DFT results

| Formula | Symmetry | System | Theory | Remark | Result | experimental value |
|---|---|---|---|---|---|---|
| Ti$_{2}$MoCu intermetallic | Fm$\bar{3}$m | - | r²SCAN+D3(BJ) | - | density of states within about 0.4 eV of the Fermi level 0.761 states/eV per atom | - |
| Au$_{6}$Cu intermetallic | P4/mmm | point defect V$_{Au}^{×}$ (10-fold site), supercell size: 28 atoms | HSE06 | - | density of states within about 0.4 eV of the Fermi level 0.233 states/eV per atom | - |
| HfTi$_{5}$Co$_{4}$Li$_{6}$ intermetallic | Amm2 | - | PBEsol | - | density of states within about 0.4 eV of the Fermi level 0.798 states/eV per atom; energy of mixing from Hf3Co2Li3 and Ti3Co2Li3 in the P-62m structure 7.739 meV/atom | - |
| MnGaGe (manganese gallium germanide) | I4/mmm | point defect V$_{Ga}^{×}$, supercell size: 30 atoms | PBEsol | - | density of states within about 0.4 eV of the Fermi level 0.519 states/eV per atom; spin polarisation near the Fermi level -34.02 %; net spin moment of the cell 18.33 μB; largest spin moment on one atom 1.948 μB | - |
| HfTa$_{2}$MoC$_{4}$ (hafnium tantalum molybdenum carbide) | I$\bar{4}$m2 | point defect Sn$_{Ta}$ (site 1 of 2), dopant: Sn, 10% | HSE06 | - | density of states within about 0.4 eV of the Fermi level 0.256 states/eV per atom | - |
| NbTe$_{2}$ (niobium telluride) | - | 2D sheet | PBEsol | - | density of states within about 0.4 eV of the Fermi level 0.880 states/eV per atom | - |
| YScSb2 | P-3m1 | - | LDA | doubtful | density of states within about 0.4 eV of the Fermi level 0.241 states/eV per atom | - |
| La$_{4}$In$_{2}$O (lanthanum indium oxide) | I4/mmm | - | PBEsol | - | density of states within about 0.4 eV of the Fermi level 0.969 states/eV per atom | - |
| MgNiAu$_{6}$ intermetallic | P4/mmm | point defect Al$_{Mg}$, 1 of 4 replaced | r2SCAN | - | density of states within about 0.4 eV of the Fermi level 0.443 states/eV per atom | - |
| MnPdTe (manganese palladium telluride) | R3m | point defect Mg$_{Mn}$, 1 of 8 replaced | PBEsol | - | density of states within about 0.4 eV of the Fermi level 0.264 states/eV per atom; spin polarisation near the Fermi level -13.62 %; net spin moment of the cell 4.914 μB; largest spin moment on one atom 4.198 μB | - |
| YIn$_{7}$ intermetallic | Fm$\bar{3}$m | point defect V$_{In}^{×}$ (next to 10 In and 2 Y), supercell size: 32 atoms | HISS | - | density of states within about 0.4 eV of the Fermi level 0.429 states/eV per atom | - |
| VPt$_{3}$S$_{8}$ (vanadium platinum sulfide) | P$\bar{3}$m1 | - | r²SCAN+rVV10 | - | density of states within about 0.4 eV of the Fermi level 0.261 states/eV per atom; spin polarisation near the Fermi level 68.75 %; largest spin moment on one atom 1.369 μB | - |
| 1T-PdSe2 | P-3m1 | - | r²SCAN+rVV10 | - | density of states within about 0.4 eV of the Fermi level 0.371 states/eV per atom | - |
| Pt$_{12}$Pd$_{3}$Ga intermetallic | P4/mmm | point defect Pd$_{Pt}^{×}$ (site 3 of 5), supercell size: 32 atoms | r²SCAN+SOC | - | density of states within about 0.4 eV of the Fermi level 1.141 states/eV per atom | - |
| Pt$_{3}$Al intermetallic | P4/mbm | point defect Li$_{Al}$, 1 of 8 replaced | r2SCAN | - | density of states within about 0.4 eV of the Fermi level 0.558 states/eV per atom | - |
| Nb$_{3}$Mo$_{3}$Al$_{2}$C$_{4}$ (niobium molybdenum aluminum carbide) | P3m1 | - | optB88-vdW | - | density of states within about 0.4 eV of the Fermi level 0.548 states/eV per atom | - |
| Sc5SiS5 | C2/m | Y substituting for Sc (site 1 of 3), 1 in 20 | r2SCAN | - | density of states within about 0.4 eV of the Fermi level 0.221 states/eV per atom | - |
| HfIrAl5 | P4/mmm | neutral Ir-on-Al antisite (11-fold site), 56-atom cell | r2SCAN | - | density of states within about 0.4 eV of the Fermi level 0.293 states/eV per atom | - |
| MnTe$_{2}$ (manganese telluride) | Cmcm | - | vdW-DF2 | - | density of states within about 0.4 eV of the Fermi level 0.357 states/eV per atom; largest spin moment on one atom 2.977 μB | MnTe2 (Pa-3): ordered moment = 4.28 μB (for Mn, 4 K, neutron diffraction) |
| MgCu$_{2}$SnTe$_{4}$ (magnesium copper tin telluride) | P$\bar{4}$2m | - | PBEsol | doubtful: the average over energy may be far from the value at the Fermi level itself, and can even change the other way | density of states within about 0.4 eV of the Fermi level 0.225 states/eV per atom | - |
| HfTiNi8 | P4/m | - | PBEsol | - | density of states within about 0.4 eV of the Fermi level 1.185 states/eV per atom; shear modulus (Hill average) 67.31 GPa; Young's modulus (Hill average) 182.1 GPa; highest zone-centre vibration of the computed cell 256.6 cm⁻¹; energy of mixing from TiNi4 and HfNi4 in the I4/m structure 4.656 meV/atom; Poisson's ratio (Hill average) 0.353 | - |
| NaCl-type InTe | - | point defect Ag$_{In}$, 1 of 16 replaced | PBEsol+D3(BJ) | - | density of states within about 0.4 eV of the Fermi level 0.412 states/eV per atom | - |
| Ta$_{3}$RuSe$_{8}$ (tantalum ruthenium selenide) | Cm | - | HISS | - | density of states within about 0.4 eV of the Fermi level 0.331 states/eV per atom | - |
| Mg$_{2}$PdZn$_{5}$ intermetallic | I4/mmm | - | MS1 | - | density of states within about 0.4 eV of the Fermi level 0.300 states/eV per atom | - |